{"formula": "NbTa", "sg": "No. 221", "experiment": "NbTa (alloy, Im-3m): Debye temperature = 239 K (calorimetric, T³ term of normal-state heat capacity)", "xc": "DFT-PBEsol", "second-order elastic constant C44 [GPa]": 50.29, "ν (Hill average)": 0.373, "longitudinal acoustic velocity (polycrystalline average) [km/s]": 4.578, "vt (polycrystal) [km/s]": 2.062, "Debye temperature derived from elastic moduli [K]": 266.3}
{"formula": "Sn2Ge3Pb3", "sg": "No. 156", "xc": "DFT-PBE", "second-order elastic constant C44 [GPa]": 14.25, "ν (Hill average)": 0.309, "longitudinal acoustic velocity (polycrystalline average) [km/s]": 2.909, "vt (polycrystal) [km/s]": 1.529, "Debye temperature derived from elastic moduli [K]": 156.3}
{"formula": "awaruite (Ni3Fe)", "experiment": "C44 = 123 GPa (rectangular parallelepiped resonance), ordered moment = 2.97 μB (for Fe, neutron diffraction)", "xc": "DFT-PBE", "second-order elastic constant C44 [GPa]": 128.0, "maximum atom-resolved spin moment [μB]": 2.897}
{"formula": "Cu3Co3Sb2", "sg": "No. 99", "xc": "PET-OMat-S (machine-learned potential)", "second-order elastic constant C44 [GPa]": 50.01}
{"formula": "NbHfO4", "sg": "No. 166", "xc": "SevenNet-l3i5 (machine-learned potential)", "second-order elastic constant C44 [GPa]": 128.0, "ν (Hill average)": 0.353, "longitudinal acoustic velocity (polycrystalline average) [km/s]": 6.396, "vt (polycrystal) [km/s]": 3.047, "Debye temperature derived from elastic moduli [K]": 461.4}
{"formula": "body-centered cubic Ta", "experiment": "C44 = 82.49 GPa (bcc, single crystal, 300 K, adiabatic), Poisson's ratio = 0.35 (body-centered cubic), longitudinal speed of sound = 4.16 km/s (polycrystal), transverse speed of sound = 2036 m/s (293 K), Debye temperature = 231 K (calorimetric, low-temperature limit, normal state)", "xc": "DFT-PBE", "second-order elastic constant C44 [GPa]": 76.59, "ν (Hill average)": 0.349, "longitudinal acoustic velocity (polycrystalline average) [km/s]": 4.141, "vt (polycrystal) [km/s]": 1.994, "Debye temperature derived from elastic moduli [K]": 253.4}
{"formula": "Hf2GeO6", "sg": "No. 164", "xc": "SevenNet-0 (machine-learned potential)", "second-order elastic constant C44 [GPa]": 168.6, "ν (Hill average)": 0.314, "longitudinal acoustic velocity (polycrystalline average) [km/s]": 5.927, "vt (polycrystal) [km/s]": 3.088, "Debye temperature derived from elastic moduli [K]": 471.2}
{"formula": "half-Heusler PdScSb", "xc": "DFT (LDA)", "second-order elastic constant C44 [GPa]": 62.85, "ν (Hill average)": 0.306, "longitudinal acoustic velocity (polycrystalline average) [km/s]": 5.067, "vt (polycrystal) [km/s]": 2.680, "Debye temperature derived from elastic moduli [K]": 327.1}
{"formula": "Al4Sb2AsP", "sg": "No. 111", "xc": "PET-MAD-S 1.6 (machine-learned potential)", "second-order elastic constant C44 [GPa]": 45.07, "ν (Hill average)": 0.261, "empirical-model Hv [GPa]": 5.173, "longitudinal acoustic velocity (polycrystalline average) [km/s]": 5.326, "vt (polycrystal) [km/s]": 3.029, "Debye temperature derived from elastic moduli [K]": 340.9}
{"formula": "Ti2VC2N", "sg": "No. 164", "xc": "PET-OMAD-S (machine-learned potential)", "second-order elastic constant C44 [GPa]": 208.3, "ν (Hill average)": 0.231, "longitudinal acoustic velocity (polycrystalline average) [km/s]": 9.696, "vt (polycrystal) [km/s]": 5.738, "Debye temperature derived from elastic moduli [K]": 900.8}
{"formula": "NaLaSeTe", "sg": "R3m", "xc": "PET-MAD-S 1.6 (machine-learned potential)", "second-order elastic constant C44 [GPa]": 17.80, "ν (Hill average)": 0.238, "longitudinal acoustic velocity (polycrystalline average) [km/s]": 3.456, "vt (polycrystal) [km/s]": 2.026, "Debye temperature derived from elastic moduli [K]": 212.3}
{"formula": "Ga3In5S8", "sg": "No. 156", "xc": "MACE-MPA-0+D3(BJ) (machine-learned potential)", "second-order elastic constant C44 [GPa]": 9.72, "ν (Hill average)": 0.222}